DFT results

We ran DD-RSH-CAM on C2H6Cd (P21/c) and found that its calculated minimum direct band gap is 6.316 eV.
We ran r2SCAN+rVV10 on W$_{2}$NbS$_{6}$ (Cm) and found that its ΔH$_{f}$ is -1.1 eV/atom.
We ran HSE06 on ordered Al$_{0.625}$Ga$_{0.375}$N (C222) and found that its E$_{onset}$ (α = 10 μm⁻¹) is 6.021 eV, its reflectivity at 589 nm is 15.30 %, its index of refraction n for 589 nm light is 2.285, its extinction coefficient at 589 nm is 0.000, its index of refraction n for 193 nm light is 2.903 and its extinction coefficient at 193 nm is 0.261.
We ran PBEsol on PtTiGe$_{2}$ (Pmc2$_{1}$) (uniaxially strained by +1.5% along [010]) and found that its D(E) averaged from about 0.2 eV below to about 0.2 eV above E$_{F}$ is 0.604 states/eV per atom, its strain energy is 1.369 meV/atom and its axial stress under uniaxial loading (tensile positive) is 1.601 GPa.
We ran PBE0 on HgPbCdMgSe$_{4}$ (I-4) and found that its calculated bandgap energy is 2.3 eV.
We ran r2SCAN on AlCsS$_{2}$ (C2/c) (uniaxially strained by -1.5% along [010]) and found that its CBM effective mass is 0.34 m_0.
We ran r2SCAN on GaHg$_{2}$CuSe$_{3}$S (Cm) and found that its mean atomic volume is 25 Å^3/atom.
When CaO$_{2}$ (I4/mmm) (at a pressure of 4 GPa) is calculated with r2SCAN, the mean atomic volume is 12 Å^3/atom.
When YNa$_{2}$KCl$_{6}$ (R3) (under biaxial strain of +1.5% in the (0001) plane) is calculated with HSE06, the mean atomic volume is 29 Å^3/atom.
When ordered Ta$_{0.2}$Nb$_{0.8}$W (P4/mmm) is calculated with LDA, the D(E) averaged from about 0.2 eV below to about 0.2 eV above E$_{F}$ is 0.645 states/eV per atom.
We ran MACE-MPA-0 (machine-learned potential) on CaMgCu2As2 (P-3m1) and found that its ΔH$_{f}$ is -0.6 eV/atom.
We ran CHGNet 0.3.0 (machine-learned potential) on NaNCO (R3m) (at 12 GPa) (remark: without LO-TO splitting) and found that its highest phonon wavenumber at q = 0 (without LO–TO splitting) is 2307 1/cm.
We ran PBEsol+D3 on wurtzite GaP (P6$_{3}$mc) ([1-100]–[11-20] shear strain: +2.25%) and found that its calculated minimum direct band gap is 1.242 eV. In the lab, GaP (P63mc) shows a band gap of 2.19 eV (nanostructure, film, 10 K, photoluminescence excitation).
When Lu$_{2}$C$_{2}$N$_{4}$O (C2/c) is calculated with HSE12, the calculated bandgap energy is 5.3 eV.
When SbO$_{2}$IF$_{8}$ (P2$_{1}$/c) (at a pressure of 2 GPa) is calculated with HSE06+D3(BJ) (remark: without LO-TO splitting), the highest phonon wavenumber at q = 0 (without LO–TO splitting) is 888 1/cm.
When Ga6Te2Se3S (P3m1) is calculated with SevenNet-0+D3(BJ) (machine-learned potential), the bulk modulus B is 27 GPa.